Computed values

Task: estimate the HSE06 result for K₂Te₃ (space group Pnma, no. 62).
Answer: calculated minimum direct band gap 1.52 eV and calculated E_gap with SO coupling 1.23 eV

Q: What does r²SCAN give for VLiS₂ (space group C2/m, no. 12)?
A: The calculated minimum direct band gap is 0.38 eV.

Task: estimate the HSE06 result for Co₂VTiCaSb₃ (space group P3m1, no. 156).
Answer: calculated minimum direct band gap 1.23 eV

Task: estimate the HSE06 result for Ba2HfSi2O8 (space group P4bm).
Answer: calculated minimum direct band gap 6.08 eV and calculated E_gap with SO coupling 5.99 eV

Task: estimate the r²SCAN result for 2H-ZnS.
Answer: calculated minimum direct band gap 2.78 eV
In the lab, ZnS (P63mc) shows a band gap of 3.91 eV (2H, 2 K, gap at Gamma).

Q: What does r2SCAN+rVV10 give for AlSb (space group P6₃mc, no. 186)?
A: The calculated minimum direct band gap is 1.59 eV.
In experiments on AlSb (F-43m), the smallest direct gap is 2.22 eV.

Q: What does HSE06+D3 give for PbSb₃OSe₄F (space group C2/m, no. 12)?
A: The calculated minimum direct band gap is 1.24 eV and the mass density is 6.67 g/cc.

Task: estimate the HSE06 result for Ti2PoO6 (space group P-1).
Answer: calculated minimum direct band gap 3.98 eV, calculated E_gap with SO coupling 3.27 eV, mass density 5.99 g/cc and decomposition energy (negative if stable) -9 meV per atom

Q: What does HSE06 give for CdSbP (space group P4₁, no. 76)?
A: The calculated minimum direct band gap is 0.79 eV, the mass density is 5.01 g/cc and the decomposition energy (negative if stable) is 86 meV per atom.

Q: What does r2SCAN+rVV10 give for chalcopyrite LiInTe2 (space group I-42d)?
A: The calculated minimum direct band gap is 1.93 eV.
As measured, it has a band gap of 1.46 eV (chalcopyrite).

Task: estimate the HSE06 result for GePo (space group R3m).
Answer: calculated minimum direct band gap 0.62 eV

Task: estimate the HSE06 result for Pb₆Tl₆CdCs₆ (space group R3̄, no. 148).
Answer: calculated minimum direct band gap 0.84 eV and calculated E_gap with SO coupling 0.69 eV

Q: What does HSE06 give for Ge₂SeS (space group R3̄m, no. 166)?
A: The calculated minimum direct band gap is 0.13 eV and the mass density is 5.09 g/cc.
Measurements on Ge2SeS (alloy, Pnma) find a smallest direct gap of 1.38 eV (polarised absorption and photoreflectance).

Q: What does HSE06 give for Ta₂Au₃Cu₃Te₈ (space group R3m, no. 160)?
A: The calculated minimum direct band gap is 1.95 eV, the mass density is 7.63 g/cc and the decomposition energy (negative if stable) is 4 meV per atom.

Task: estimate the HSE06 result for PbCs₄Ge₃ (space group P4̄3n, no. 218).
Answer: calculated minimum direct band gap 1.79 eV and calculated E_gap with SO coupling 1.65 eV

Q: What does HSE06 give for (BF3)(PF3) (space group P213)?
A: The calculated minimum direct band gap is 7.70 eV.

Task: estimate the r2SCANh result for NbTi₃Hg₃AgO₁₂ (space group R3, no. 146).
Answer: calculated minimum direct band gap 3.02 eV, calculated E_gap with SO coupling 2.91 eV, mass density 8.18 g/cc and decomposition energy (negative if stable) 63 meV per atom

Q: What does HSE06 give for Be₆SiO₈ (space group Pmn2₁, no. 31)?
A: The calculated minimum direct band gap is 8.62 eV.

Task: estimate the HSE06 result for CdPb₂S₃ (space group P3̄m1, no. 164).
Answer: calculated minimum direct band gap 1.33 eV

Task: estimate the r²SCAN result for GaLaBaO₄ (space group P2₁2₁2₁, no. 19).
Answer: calculated minimum direct band gap 4.73 eV

Task: estimate the HSE06 result for AlGaSb₂ (space group R3m, no. 160).
Answer: calculated minimum direct band gap 1.05 eV and calculated E_gap with SO coupling 0.82 eV

Task: estimate the r2SCANh result for NbLiO₂F₂ (space group Pc, no. 7).
Answer: calculated minimum direct band gap 4.65 eV and mass density 4.15 g/cc

Task: estimate the HSE06 result for Ga₄ZnP₄S (space group R3m, no. 160).
Answer: calculated minimum direct band gap 2.40 eV

Q: What does r2SCANh give for NbTaCaO₆ (space group P3, no. 143)?
A: The calculated minimum direct band gap is 5.36 eV, the calculated E_gap with SO coupling is 5.35 eV, the mass density is 5.71 g/cc and the decomposition energy (negative if stable) is 44 meV per atom.